Task: estimate the GFN1-xTB (tight binding) result for MoZrS5 (Pm, monoclinic) (under 2 GPa pressure) (remark: doubtful: the gap is so narrow that the bands may be crossed or inverted).
Answer: calculated direct gap Eg,dir 0.311 eV

Q: What does LDA (VWN) give for monoclinic InSe (C2/m)?
A: The calculated direct gap Eg,dir is 0.881 eV.
Experimentally, InSe (hexagonal layered) has a smallest direct gap of 1.4 eV.

Q: What does PBE give for CsAlO2 (Fd-3m)?
A: The calculated direct gap Eg,dir is 4.285 eV.

Task: estimate the PBEsol result for cadmium monosulfide (CdS) (P6_3mc, hexagonal).
Answer: calculated direct gap Eg,dir 1.030 eV
As measured, CdS (cubic, F-43m) has a band gap of 2.5 eV (298 K).

Task: estimate the LDA result for SnPtS4 (P-3m1) (-1% biaxial strain in the (0001) plane).
Answer: calculated direct gap Eg,dir 1.258 eV

Task: estimate the PBE result for Li6PBi (P-6m2, hexagonal) (biaxial ε∥ = +1.5%, (0001) plane).
Answer: calculated direct gap Eg,dir 1.073 eV

Q: What does HSE06 give for strontium titanium trioxide (SrTiO3) (Amm2, orthorhombic)?
A: The calculated direct gap Eg,dir is 3.925 eV.
When SrTiO3 (cubic perovskite) is measured, the smallest direct gap is 3.75 eV (298 K, Gamma-Gamma).

Task: estimate the PBE0 result for Bi2Pd2ZrSr (R3m, rhombohedral).
Answer: calculated direct gap Eg,dir 1.127 eV

Task: estimate the HSE06@PBE result for ZnMgO2 (Pmc2_1, orthorhombic).
Answer: calculated direct gap Eg,dir 3.870 eV
Experimentally, ZnMgO2 (alloy, P63mc) has a band gap of 4.5 eV (film).

Task: estimate the PBEsol result for InSc3N4 (C2/m, monoclinic) (biaxial ε∥ = +1%, (001) plane).
Answer: calculated direct gap Eg,dir 1.389 eV

Q: What does PBEsol give for zirconium(IV) silicate (ZrSiO4) (I4_1/amd, tetragonal) (-0.75% [001] uniaxial strain)?
A: The calculated direct gap Eg,dir is 4.933 eV.

Task: estimate the GW (G0W0@PBE) result for InAlGaN3 (P3m1, trigonal).
Answer: calculated direct gap Eg,dir 2.932 eV

Q: What does PBEsol give for trigonal trimagnesium diantimonide (lattice fixed to that of Mg3Bi2) (remark: doubtful: the gap is so narrow that the bands may be crossed or inverted)?
A: The calculated direct gap Eg,dir is 0.764 eV.

Q: What does HSE06@PBE give for Zn2SSe (R3m) (+1.5% uniaxial strain along [1-100])?
A: The calculated direct gap Eg,dir is 2.300 eV.

Task: estimate the HSE06@PBE result for HfSi2O6 (C222, orthorhombic) (under 12 GPa pressure).
Answer: calculated direct gap Eg,dir 6.622 eV

Task: estimate the PBEsol result for rubidium hexafluorotitanate(IV) (Rb2TiF6) (P-3m1, trigonal).
Answer: calculated direct gap Eg,dir 4.955 eV